r2SCAN+rVV10 gives ZnGaSnSb3 (P2) (no spin) an atomic volume of 30.3 Å³/atom.

r2SCAN+rVV10 gives MgGe2Bi2 (P1) an atomic volume of 27.9 Å³/atom.

DFT (r2SCAN) predicts that K2TlBi2F10 (P4/mbm, #127) has an atomic volume of 16.6 Å³/atom.

r2SCAN+rVV10 predicts that HgMn3Te4 (P-4m2) has an atomic volume of 31.7 Å³/atom.

r2SCAN+rVV10 gives Sn2MoTe5 (P-1, #2) an atomic volume of 30.3 Å³/atom.

DFT (r2SCAN) gives strontium iron arsenide (I4/mmm, #139) an atomic volume of 20.0 Å³/atom. Measurements on it find a volume of 19.04 Å³/atom (diffraction).

r2SCAN+rVV10 predicts that Cu3AlP2 (R3m, #160) has an atomic volume of 16.0 Å³/atom.

r2SCAN+rVV10 predicts that MoSbS4 (P3, #143) has an atomic volume of 21.1 Å³/atom.

r2SCAN+rVV10 gives CuNi4Se5 (R3m) an atomic volume of 16.1 Å³/atom.

DFT (r2SCAN) predicts that Bi6TcO12 (P-1) has an atomic volume of 15.3 Å³/atom.

DFT (r2SCAN) gives ScNbO3 (Pmmn, #59) an atomic volume of 11.4 Å³/atom.

DFT (r2SCAN) predicts that MgPt3O4 (Cmmm, #65) has an atomic volume of 12.7 Å³/atom.

DFT (r2SCAN) gives LiMgSc5V2N8 (P2/m, #10) an atomic volume of 10.5 Å³/atom.

DFT (r2SCAN) predicts that TiCo5Bi (Pmmn, #59) has an atomic volume of 14.6 Å³/atom.

DFT (r2SCAN) predicts that CaGe2Bi2 (R-3m, #166) has an atomic volume of 28.6 Å³/atom.

DFT (r2SCAN) predicts that Ti2Mn3Co (P63/mmc, #194) has an atomic volume of 14.2 Å³/atom.